DFT results

r2SCAN meta-GGA predicts that La6TaN8 in Fm-3m (remark: the magnetic order is undecided) has a magnetic moment of 0.06 μB/atom.
r²SCAN+rVV10 gives Mo2Si2Te7 in C2, #5 a volume of 30.2 Å³/atom.
r2SCAN meta-GGA gives ZrFeCo in Imma a volume of 14.4 Å³/atom.
r²SCAN+rVV10 predicts that the (201) surface plane of Zn8Hg7GdPSe8S7 in Cm, #8 has a surface energy of 0.51 J/m2.
r2SCAN meta-GGA gives AlB2-type uranium diboride a shear modulus of 214 GPa and a Young's modulus of 476 GPa. Measurements on it find a shear modulus of 130 GPa and a Young's modulus of 316.3 GPa (polycrystal, resonant ultrasound).
r2SCAN meta-GGA gives V2ZrN3 in Immm, #71 a largest atomic moment of 1.48 μB, a magnetisation of 0.00 T, a size of the spin polarisation at Fermi level of 0.00 % and a lead of parallel spins over the best other order of -220 meV per magnetic atom.
r2SCAN meta-GGA predicts that the (111) surface plane of L12 Rh3Zr has a work function of 4.44 eV.
r2SCAN meta-GGA gives Mo4TaBa5O9F21 in P1, #1 a shear modulus of 25 GPa and a Young's modulus of 61 GPa.
r2SCAN meta-GGA predicts that Ta6C5Te in P-3m1, #164 has a magnetic moment of 0.00 μB/atom.
r2SCAN meta-GGA predicts that the (102) surface plane of GaCoGe in Pnma, #62 (nonmagnetic calculation) has a work function of 4.51 eV.
r²SCANh gives lutetium(III) telluride (Lu2Te3) in R-3m, #166 a magnetic moment of 0.00 μB/atom.
r2SCAN meta-GGA gives the (110) surface plane of ordered Mg0.25Zn0.75O in Cmcm, #63 an ionization potential of 6.02 eV.